Simulation summary

Task: estimate the HSE06@PBE result for KNbS3 (space group No. 160) (-0.75% strain applied along the [0001] axis).
Answer: calculated E_g^dir 2.561 eV

Task: estimate the revPBE result for rutile titania (space group No. 136) (-1% strain applied along the [100] axis).
Answer: average volume per atom 10.8 Å³ per atom
As measured, unstrained TiO2 (P42/mnm) has a volume of 10.39 Å³/atom (diffraction).

Task: estimate the LDA result for LuYO3 (space group No. 156).
Answer: heat of formation -4.03 eV atom⁻¹

Task: estimate the PET-OMat-S (machine-learned potential) result for Hf3CoNi2P3 (space group No. 38).
Answer: heat of formation -1.01 eV atom⁻¹

Q: What does LDA give for Be2AsI (space group No. 156)?
A: The average volume per atom is 20.7 Å³ per atom.

Task: estimate the WC result for InFeNP (space group No. 25) (biaxially strained by +1.5% in the (001) plane).
Answer: average DOS within approximately ±0.2 eV of the Fermi level 0.551 states/eV per atom and Fermi-surface average of v_F 3.608 10⁵ m/s

Task: estimate the PET-MAD-S 1.6 (machine-learned potential) result for ordered Li3P0.5As0.5 (space group No. 187) (biaxially strained by +4.5% in the (10-10) plane).
Answer: strain energy E_s 17.35 meV atom⁻¹ and mean in-plane normal stress in the tension-positive convention 3.643 GPa

Task: estimate the r2SCAN+rVV10 result for 1T-titanium(IV) selenide (space group No. 164).
Answer: average DOS within approximately ±0.2 eV of the Fermi level 0.199 states/eV per atom and Fermi-surface average of v_F 3.415 10⁵ m/s

Q: What does r²SCAN give for MgCu3O4 (space group No. 38)?
A: The heat of formation is -1.10 eV atom⁻¹.

Q: What does SevenNet-l3i5 (machine-learned potential) give for In3P2Sb (space group I-4m2)?
A: The elastic constant C44 is 27.97 GPa, the isotropic Poisson ratio (VRH) is 0.283, the H_V (empirical estimate) is 3.589 GPa, the longitudinal wave speed c_L in a polycrystal is 3.993 km/s, the aggregate shear-wave velocity V_S is 2.196 km/s and the Debye characteristic temperature from elastic data is 235.4 K.

Q: What does RPBE give for Zr2TaMoC4 (space group No. 12) (biaxially strained by -1.5% in the (100) plane)?
A: The average DOS within approximately ±0.2 eV of the Fermi level is 0.328 states/eV per atom.

Q: What does PBEsol give for ZrTa2C3 (space group No. 12) (C2/m-type order, 50% pairs of dissimilar atoms)?
A: The heat of formation is -0.78 eV atom⁻¹.

Q: What does PBEsol give for TiIn3O6 (space group No. 146) (+1.2% strain applied along the [11-20] axis)?
A: The avg. transverse strain ε_T is -0.461 %.

Task: estimate the GFN1-xTB (tight binding) result for SnGe3 (space group R3m).
Answer: average volume per atom 26.2 Å³ per atom

Q: What does r²SCAN give for tetragonal AIS (biaxially strained by -3% in the (110) plane) (remark: without LO-TO splitting)?
A: The maximum zone-center phonon frequency (no LO-TO splitting) is 333 cm-1.

Task: estimate the r2SCAN+rVV10 result for Nb2RuAg (space group No. 123) (keeping the Nb2RuCu lattice).
Answer: average DOS within approximately ±0.2 eV of the Fermi level 0.758 states/eV per atom and Fermi-surface average of v_F 3.142 10⁵ m/s